Si₂GeO₆ [C222], pressure: 20 GPa by PET-OMat-S (machine-learned potential) → volume 10.3 Å3/atom
GaAlS₃ [Cc], +1.5% biaxial strain parallel to (001) by r²SCAN → volume 22.4 Å3/atom
MgPd6Au [P4/mmm] by PET-OMAD-S (machine-learned potential) → volume 15.0 Å3/atom
SnSiO₄ [Cmmm], +2% biaxial strain parallel to (010) by GGA-PBE → volume 10.6 Å3/atom
β-BiPd by SevenNet-l3i5 (machine-learned potential) → volume 22.0 Å3/atom; vs observed: volume = 20.90 Å³/atom (diffraction)
Ti₂SiGe [C2/m], -1% biaxial strain parallel to (001) by GGA-PBEsol → volume 14.7 Å3/atom
WMoTe₄ [P6̄m2] by PBE+D3(BJ) → volume 24.2 Å3/atom
CSi3 [P3m1] by GFN1-xTB (tight binding) → volume 16.3 Å3/atom
SrCaHfNbO₆ [I4̄] by GGA-PBEsol → volume 12.8 Å3/atom
Fe₂SSe [P4mm] by rVV10 (remark: doubtful) → volume 17.5 Å3/atom
PdCu₇In₄ [P3̄m1], -1% uniaxial strain parallel to [112̄0] by GGA-PBEsol → volume 14.8 Å3/atom
SiC₃ [P4̄m2], +4.5% biaxial strain parallel to (001) by GGA-PBEsol → volume 8.5 Å3/atom
TiMoC₂ [R3̄m], pressure: 9 GPa by PET-MAD-S 1.6 (machine-learned potential) → volume 9.9 Å3/atom
EuBaHfTiO6 [F-43m], -3% biaxial strain in the (001) plane by CHGNet 0.3.0+D3(BJ) (machine-learned potential) → volume 12.8 Å3/atom
ZrAgZnC₂ [I4̄m2], -0.8% biaxial strain parallel to (001) by PET-OMAD-S (machine-learned potential) → volume 18.1 Å3/atom
HfGeSi₂O₈ [Pmmm], pressure: 5 GPa by GGA-PBEsol → volume 9.4 Å3/atom